According to DFT (LDA), B31 NiSi has a density of states within about 0.2 eV of the Fermi level of 0.285 states/eV per atom.

At the DFT-HSE06 level, the (001) surface of rock-salt ScN [Fm-3m] (4.5 Å film) shows a calculated band gap of 1.53 eV. Experimentally, bulk ScN (Fm-3m) has a band gap of 0.9 eV.

At the DFT-PBEsol level, Ge1 Se1 Sn1 Te1 [R3m, #160] shows a lowest optical phonon at the zone centre (negative if imaginary) of 68.54 cm⁻¹.

According to DFT (LDA), a (110)-oriented surface of rutile TiO2 [P4_2/mnm, #136] (13.0 Å slab) has an electron affinity of 5.71 eV. In experiments on TiO2 (rutile, P42/mnm), the electron affinity is 4 eV (single crystal, vacuum-reduced n-type, derived using Au work function 4.9 eV, Au Schottky barrier height).

At the DFT (LDA) level, neutral antisite gallium on the indium sublattice in As2 Ga1 In1 [P3m1, #156] (36-atom supercell, referenced to the pure elements) (remark: doubtful: it includes the strain energy of another functional's geometry) shows a formation energy of -0.21 eV.

According to DFT-r2SCAN, a (10-10)-oriented surface of N6 Nb1 Ta5 [P-62m, #189] (9.0 Å slab) has a mean distance to the nearest neighbour of 2.025 Å, a distance between the film's outermost nuclei of 8.242 Å and a shortest distance between two atoms of 1.932 Å.

At the DFT-PBE level, substitutional manganese on the titanium site in Si1 Ti1 [Cmmm, #65] (site fraction 1/16) shows a density of states within about 0.4 eV of the Fermi level of 0.649 states/eV per atom, a spin polarisation near the Fermi level of 2.72 %, a net spin moment of the cell of 2.581 μB and a largest spin moment on one atom of 2.424 μB.

According to PET-OMat-S (machine-learned potential), the neutral phosphorus vacancy in Nb1 P1 [I4_1md, #109] (36-atom supercell, Nb-rich conditions) has a formation energy of 2.02 eV.

According to DFT-HSE06, a (10-10)-oriented surface of wurtzite SiC (hydrogen-terminated film, 13.3 Å thick) has an electron affinity of 1.97 eV.

At the DFT-r2SCAN level, the neutral zinc vacancy (site 2 of 4) in Cd4 S1 Te7 Zn4 [P1, #1] (32-atom supercell, referenced to the pure elements) (remark: doubtful: it includes the strain energy of another functional's geometry) shows a formation energy of 2.48 eV.

At the rSCAN level, the neutral zinc vacancy in Cd2 Mg1 S4 Zn1 [P3m1, #156] (32-atom host supercell) shows a net spin moment of the cell of 1.999 μB and a largest spin moment on one atom of 0.362 μB.

According to DFT-PBEsol, a (10-10)-oriented surface of In1 N2 Sc1 [R-3m, #166] (4.7 Å slab) has a work function of 3.67 eV.

According to DFT-PBEsol, antiperovskite Ca3NSb has a lattice constant a of 4.810 Å. Experiment gives it a = 4.854 Å (powder X-ray diffraction).

According to MACE-MPA-0 (machine-learned potential), Ba1 O6 Sr1 Ti1 Zr1 [Pmm2, #25] has a shear modulus (Hill average) of 71.84 GPa, a Young's modulus (Hill average) of 181.1 GPa, a highest zone-centre vibration of the computed cell of 744.2 cm⁻¹, a Poisson's ratio (Hill average) of 0.260, a longitudinal speed of sound in a polycrystal of 6.399 km/s and a transverse speed of sound in a polycrystal of 3.643 km/s.

According to DFT-PBE, an isolated sheet of 2H-WSSe (3L) (remark: doubtful) has an ionization energy of 5.68 eV.

At the DFT (LDA) level, the neutral strontium vacancy in Se2 Sr1 [I4/mcm, #140] (24-atom supercell, Se-rich conditions) shows a formation energy of 1.06 eV.

At the PET-MAD-S 1.6+D3(BJ) (machine-learned potential) level, beta-InSe [P63/mmc] shows a volume of 29.4 Å³ per atom.

At the DFT-PBE level, WMoSO3 [Amm2] shows a density of states within about 0.4 eV of the Fermi level of 0.436 states/eV per atom.

At the revPBE level, a (100)-oriented surface of Nb1 P1 S4 [I-4, #82] (5.6 Å slab) (remark: doubtful: the cells may differ in a second way, such as a distortion that only some of them made, so their differences needn't come from the stated change) shows a calculated band gap of 1.35 eV.

According to rev-vdW-DF2, a (010)-oriented surface of Hf1 Mo1 [Cmmm, #65] (9.8 Å slab) has a density of states within about 0.2 eV of the Fermi level of 1.121 states/eV per atom.

At the rev-vdW-DF2 level, an isolated sheet of Ge2 Sb4 Se1 Te7 [Cm, #8] (number of layers: 1) shows a mean distance to the nearest neighbour of 2.935 Å, a height between the outermost atoms of 11.21 Å, a lattice constant a of 4.210 Å and a lattice constant b of 7.289 Å.

At the DFT-PBE level, a (11-20)-oriented surface of WC-type NbN [P-6m2, #187] (10.4 Å slab) shows a calculated band gap of 0.00 eV. Experimentally, bulk NbN (δ, cubic, Fm-3m) has a band gap of 0 eV (a metal, no gap).

At the SevenNet-l3i5 (machine-learned potential) level, Al2 As2 In3 Sb3 [Imm2, #44] shows a volume of 31.2 Å³ per atom.

According to DFT-r2SCAN, Cl2 Cs1 Rb1 [P4/mmm, #123] has an electron effective mass of 0.42 electron masses.

At the DFT-PBEsol level, In substituting for Sn in SnSi3 [R-3m] (1 in 8) shows a density of states within about 0.4 eV of the Fermi level of 0.103 states/eV per atom.

At the LAK level, B2 CoAl [Pm-3m] shows a density of states within about 0.4 eV of the Fermi level of 0.426 states/eV per atom.

According to PBE+D3(BJ), an isolated sheet of In1 S1 [P-6m2, #187] (3L) has a cleavage energy of 0.30 J/m².

At the r²SCAN+D3(BJ) level, neutral antisite tin on the selenium sublattice (next to 3 Pt) in Pt1 Se4 Sn1 [P-3m1, #164] (24-atom host supercell) shows a density of states within about 0.4 eV of the Fermi level of 0.261 states/eV per atom.

According to DFT-PBEsol, the (11-20) surface of ScAlN2 [R-3m] (6.0 Å film) has an ionization energy of 4.04 eV.

At the SevenNet-l3i5 (machine-learned potential) level, a (11-20)-oriented surface of C1 Ge2 Si1 [P3m1, #156] (3.6 Å slab) shows a surface energy of 0.77 J/m².

At the PET-MAD-S 1.6 (machine-learned potential) level, D019 YAl3 [P63/mmc] shows a formation energy of -0.47 eV per atom. Experiment gives it a formation enthalpy of -185.6 kJ/mol (Calvet calorimetry).

At the HSE06@PBE level, a sheet of GaSe [P-6m2] (2 layers) shows an electron affinity of 3.60 eV. When GaSe (phase not stated) is measured, the electron affinity is 3.35 eV.